{"compound": "gallium(II) sulfide", "system": "bromine dopant on a sulfur site (Br_S) in a sheet, on 1 of 18 sublattice sites", "method": "hybrid DFT (HSE06)", "remark": "doubtful", "net spin moment of the cell [μB]": 1}
{"compound": "ordered Ge0.25Si0.75O2", "space_group": "No. 10", "system": "neutral silicon on the germanium site (Si_Ge), 48-atom cell, chemical potentials of the pure elements", "method": "MACE-MPA-0 (machine-learned potential)", "formation energy [eV]": -3.11}
{"compound": "Sn4As3", "space_group": "No. 166", "system": "(10-11) face, film 7.2 angstroms in thickness", "method": "DFT-PBE", "mean distance to the nearest neighbour [Å]": 2.779, "distance between the film's outermost nuclei [Å]": 5.982, "shortest distance between two atoms [Å]": 2.722}
{"compound": "NaLiCu2Se2", "space_group": "No. 99", "method": "optB88-vdW", "shear modulus (Hill average) [GPa]": 18.95, "Young's modulus (Hill average) [GPa]": 49.82, "elastic constant C11 [GPa]": 93.18, "elastic constant C12 [GPa]": 11.99}
{"compound": "ZrSSe", "system": "atomically thin sheet", "method": "DFT (LDA)", "remark": "doubtful", "electron affinity [eV]": 5.37}
{"compound": "Ga3PSb2", "space_group": "No. 119", "system": "(100) face, film 8.5 angstroms in thickness", "method": "hybrid DFT (HSE06)", "ionization energy [eV]": 4.95}
{"compound": "alpha-MoSi2", "space_group": "I4/mmm", "system": "(001) surface, 11.7 Å film", "method": "PET-OMAD-S (machine-learned potential)", "surface energy [J/m2]": 2.39}
{"compound": "2H graphite (carbon)", "method": "r2SCAN+rVV10", "volume [Å³/atom]": 8.7, "experiment": "volume 8.82 Å³/atom (diffraction)"}
{"compound": "NbWS4", "space_group": "No. 187", "method": "rVV10", "lattice constant a [Å]": 3.291, "lattice constant c [Å]": 12.34}
{"compound": "ZnPb", "space_group": "No. 221", "system": "neutral zinc vacancy (V_Zn), cell size N_atoms = 32", "method": "DFT-PBE", "remark": "doubtful", "density of states within about 0.4 eV of the Fermi level [states/eV per atom]": 0.457}
{"compound": "In2ScAlN4", "space_group": "No. 8", "method": "DFT-PBE", "formation energy [eV/atom]": -0.62}
{"compound": "HfZrP2Cl2", "space_group": "No. 6", "method": "PBE+D3(BJ)", "shear modulus (Hill average) [GPa]": 21.62, "Young's modulus (Hill average) [GPa]": 53.15, "Poisson's ratio (Hill average)": 0.229}
{"compound": "PtNi2", "space_group": "No. 164", "system": "silver dopant on a nickel site (Ag_Ni), 5.56% Ag doping, in-plane biaxial strain of -3%, (0001) orientation (pseudocubic {111})", "method": "DFT-PBEsol", "density of states within about 0.4 eV of the Fermi level [states/eV per atom]": 1.405, "spin polarisation near the Fermi level [%]": -57.82, "net spin moment of the cell [μB]": 12.27, "largest spin moment on one atom [μB]": 0.696}
{"compound": "ordered CdS0.625Se0.375", "space_group": "No. 156", "system": "iodine dopant on a sulfur site (I_S) (site 3 of 5), on 1 of 15 sublattice sites", "method": "BLYP", "remark": "doubtful: it includes the strain energy of another functional's geometry", "substitution energy [eV]": 0.82}
{"compound": "NbPS", "space_group": "Immm", "system": "(001) surface, 6.0 Å film", "method": "DFT-PBEsol", "mean distance to the nearest neighbour [Å]": 2.420, "distance between the film's outermost nuclei [Å]": 4.706, "shortest distance between two atoms [Å]": 2.218}
{"compound": "baddeleyite-type TaNO", "system": "(001) face, film 5.1 angstroms in thickness", "method": "MACE-MPA-0 (machine-learned potential)", "surface energy [J/m2]": 1.23}
{"compound": "W3Ge2Si4", "space_group": "C2/m", "method": "rev-vdW-DF2", "theoretical band gap [eV]": 0.00}
{"compound": "nickel", "space_group": "No. 225", "system": "neutral monovacancy (V_Ni), cell size N_atoms = 27", "method": "DFT (LDA)", "density of states within about 0.4 eV of the Fermi level [states/eV per atom]": 1.514, "spin polarisation near the Fermi level [%]": -63.27, "net spin moment of the cell [μB]": 16.12, "largest spin moment on one atom [μB]": 0.680}
{"compound": "Ti2CN", "space_group": "No. 47", "method": "DFT-PBEsol", "density of states within about 0.4 eV of the Fermi level [states/eV per atom]": 0.314}
{"compound": "stishovite (SiO2)", "space_group": "P42/mnm", "system": "(100) surface, 18.9 Å film", "method": "HSEsol", "ionization energy [eV]": 9.96, "experiment": "SiO2 (amorphous): ionisation energy 9.4 eV"}
{"compound": "Mg4Se3Te", "space_group": "Cm", "system": "(010) surface, 10.8 Å film", "method": "DFT (LDA)", "remark": "doubtful: it includes the strain energy of another functional's geometry", "surface energy [J/m2]": 0.51}
{"compound": "Sn2GeSe6", "space_group": "C2/m", "system": "sheet, 1 layer", "method": "hybrid DFT (HSE06)", "theoretical smallest direct gap [eV]": 1.057}
{"compound": "ordered PbS0.5Se0.5", "space_group": "No. 59", "system": "(100) face, film 4.3 angstroms in thickness", "method": "DFT-PBE", "mean distance to the nearest neighbour [Å]": 2.750, "distance between the film's outermost nuclei [Å]": 1.980, "shortest distance between two atoms [Å]": 2.712}
{"compound": "Nb5CN4", "space_group": "No. 87", "system": "(001) face, film 8.8 angstroms in thickness", "method": "DFT-PBE", "surface energy [J/m2]": 1.18}